Calculated properties

We ran PET-OMAD-S+D3(BJ) (machine-learned potential) on an atomically thin sheet of ScNbP$_{2}$Br$_{2}$ (Pm) (3L) and found that its cleavage energy is 0.69 J/m².
When InGa$_{3}$Sb$_{4}$ (P-43m) is calculated with WC, the formation energy is -0.10 eV per atom.
We ran DFT (PBEsol) on a neutral Ir-on-Al antisite in Ir3Al (Pm-3m) (32-atom cell, Ir-rich) and found that its formation energy is -0.67 eV.
We ran PBE+D3(BJ) on an atomically thin sheet of InGaS$_{2}$ (P3m1) (thickness 1 layer) and found that its cleavage energy is 0.29 J/m².
When an atomically thin sheet of BiSbTe$_{3}$ (R3m) (3L) is calculated with r2SCAN+D4 (remark: doubtful), the ionization potential is 4.86 eV.
When Ti$_{2}$GeSi$_{3}$ (110) (C222$_{1}$) (slab thickness = 6.0 Å) is calculated with DFT (PBE), the density of states within about 0.2 eV of the Fermi level is 0.778 states/eV per atom.
When In$_{2}$AlP$_{3}$ (10-10) (P-3m1) (slab thickness = 13.2 Å) is calculated with DFT (PBE), the surface energy is 0.46 J/m².
When TiTa$_{2}$Nb$_{2}$N$_{5}$ (C2/m) is calculated with DFT (PBEsol), the bulk modulus is 331 GPa.
When AuInTe$_{2}$ (P3m1) is calculated with PET-OMat-S (machine-learned potential), the formation energy is -0.22 eV per atom.
We ran r2SCAN meta-GGA on HfTaZr2Fe8 (P3m1) and found that its density of states within about 0.4 eV of the Fermi level is 0.623 states/eV per atom, its spin polarisation near the Fermi level is 2.00 % and its largest spin moment on one atom is 2.413 μB.
When Sn$_{2}$S$_{3}$Se (Pmc2$_{1}$) is calculated with HSE03, the theoretical smallest direct gap is 1.388 eV.
We ran DFT (PBEsol) on Fe$_{2}$AsI (P-6m2) and found that its formation energy is 0.17 eV per atom.
When aluminum-site cadmium (Cd$_{\mathrm{Al}}$) in NiAl$_{2}$ (P-3m1) (12.5% Cd substitution) is calculated with DFT-LDA, the density of states within about 0.4 eV of the Fermi level is 0.453 states/eV per atom.
When a neutral Al-on-In antisite (7-fold site) in In2GaAlO6 (Cm) (30-atom cell, from the pure elements) is calculated with PBE+D4 (remark: doubtful: it includes the strain energy of another functional's geometry), the formation energy is -3.45 eV.
When Al substituting for Si (site 3 of 3) in MoSi3C4 (P3m1) (1 in 12) is calculated with r2SCAN+SOC (remark: doubtful: the average over energy may be far from the value at the Fermi level itself, and can even change the other way), the density of states within about 0.4 eV of the Fermi level is 0.267 states/eV per atom.
When sulfur-site phosphorus (P$_{\mathrm{S}}$) in wurtzite cadmium sulfide ((0001)-oriented, in-plane biaxial strain of +0.75%, 1 of 18 sites doped) is calculated with MACE-MPA-0 (machine-learned potential), the substitution energy is 1.36 eV.
We ran DFT-LDA on As$_{2}$Si$_{3}$O$_{9}$ (P6$_{3}$/m) and found that its mean electron effective mass is 1.48 electron masses.
We ran WC on the (001) surface of tetragonal LaC2 (I4/mmm) (16.3 Å film) and found that its theoretical band gap is 0.00 eV. Experimentally, bulk LaC2 (I4/mmm) has a band gap of 0 eV (a metal, no gap).
When M'-yttrium tantalate (P2/c) is calculated with MACE-MPA-0 (machine-learned potential), the volume is 12.7 Å³ per atom. Experimentally, it has a volume of 12.22 Å³/atom (diffraction).
When a (110)-oriented slab of tantalum carbide (t ≈ 9 Å, outermost Ta atoms replaced with V) is calculated with DFT (PBE), the theoretical band gap is 0.00 eV.
We ran r2SCAN meta-GGA on an atomically thin sheet of platinum ditelluride and found that its lattice constant a is 3.979 Å and its height between the outermost atoms is 2.799 Å.
When a neutral S vacancy in Cd3SSeTe (P3m1) (24-atom cell, from the pure elements) is calculated with PET-OMAD-S (machine-learned potential), the formation energy is 2.60 eV.
We ran DFT (PBEsol) on Hg2ZnTe2S (Cm) (remark: doubtful: it includes the strain energy of another functional's geometry) and found that its energy of mixing from Hg2ZnTe3 and Hg2ZnS3 in the Imm2 structure is 17.73 meV/atom.
We ran r2SCAN meta-GGA on titanium monosilicide (100) (Cmmm) (slab thickness = 9.0 Å) and found that its surface energy is 1.66 J/m².
When tellurium-site bismuth (Bi$_{\mathrm{Te}}$) in zinc blende magnesium telluride (substitution level 1/16) is calculated with DFT (PBEsol), the theoretical widest gap near the Fermi level is 1.510 eV and the theoretical gap between filled and empty levels is 0.000 eV. In experiments on undoped MgTe (F-43m), the band gap is 3.5 eV (quoted in the Experimental column of Table 1).
When selenium-site iodine (I$_{\mathrm{Se}}$) in a sheet of GeSb$_{2}$SeTe$_{3}$ (substitution level 1/4) is calculated with DFT (PBEsol), the lattice constant a is 4.204 Å, the height between the outermost atoms is 10.85 Å, the mean distance from the doped site to its 3 nearest neighbours is 3.027 Å and the change in area per atom is 3.783 %.
We ran WC on a (100) film of Pd2Ni3 (about 7 Å thick ({211} on the underlying cubic axes), with Au for the outermost Pd) and found that its density of states within about 0.2 eV of the Fermi level is 1.629 states/eV per atom, its spin polarisation near the Fermi level is -78.33 % and its largest spin moment on one atom is 0.759 μB.
We ran MACE-MPA-0 (machine-learned potential) on In$_{2}$Al$_{2}$AsSb$_{3}$ (Amm2) and found that its shear modulus (Hill average) is 21.12 GPa, its Young's modulus (Hill average) is 55.17 GPa, its highest zone-centre vibration of the computed cell is 300.1 cm⁻¹, its Poisson's ratio (Hill average) is 0.306, its Vickers hardness (empirical estimate) is 3.189 GPa and its longitudinal speed of sound in a polycrystal is 3.958 km/s.
When the (100) surface of SrCu2Ge2 (I4/mmm) (4.2 Å film) is calculated with DFT (PBEsol), the work function is 3.60 eV.
When neutral nitrogen at an interstitial site (N$_{\mathrm{i}}$) in CrNb$_{3}$S$_{6}$ (P6$_{3}$22) (40-site supercell, all Δμ = 0 relative to the elemental phases) is calculated with SevenNet-l3i5 (machine-learned potential), the formation energy is 2.30 eV.
We ran PBEsol+D3(BJ) on the (0001) surface of corundum-type In2O3 (R-3c) (14.6 Å film) and found that its ionization potential is 6.40 eV. Measurements on In2O3 (Ia-3) find an ionisation energy of 8.15 eV.
We ran PW91 on a neutral tellurium antisite on the niobium site (Te$_{\mathrm{Nb}}$) in Nb$_{3}$Te$_{4}$ (P6$_{3}$/m) (28-atom supercell, Nb-rich conditions) (remark: doubtful: it includes the strain energy of another functional's geometry) and found that its formation energy is 3.17 eV.